Computed values

Q: What does PET-OMAD-S (machine-learned potential) give for TlLi3 (Fm-3m) ((111) biaxial strain, ε = -0.5%)?
A: The average volume per atom is 18 A^3/atom.
When unstrained TlLi3 (Fm-3m) is measured, the volume is 18.55 Å³/atom (diffraction).

Task: estimate the N12 result for Mg3Hg2Te5 (R3m).
Answer: average volume per atom 34 A^3/atom

Task: estimate the r2SCAN result for SnAgNi2 (Cmcm).
Answer: average volume per atom 14 A^3/atom

Task: estimate the HSE06 result for Sn4PtIr (P4/mmm).
Answer: average volume per atom 22 A^3/atom

Q: What does PBEsol give for YLuO3 (P2/m)?
A: The average volume per atom is 13 A^3/atom.

Task: estimate the MACE-MPA-0 (machine-learned potential) result for MoNaCsCl6 (P312) ((0001) biaxial strain, ε = -2.4%).
Answer: average volume per atom 35 A^3/atom

Task: estimate the r²SCAN+D3(BJ)-ATM result for Mg2Zn3S5 (I4/mmm).
Answer: average volume per atom 17 A^3/atom

Task: estimate the r2SCAN result for ordered NaAl0.5Ga0.5Te2 (I-42m).
Answer: average volume per atom 29 A^3/atom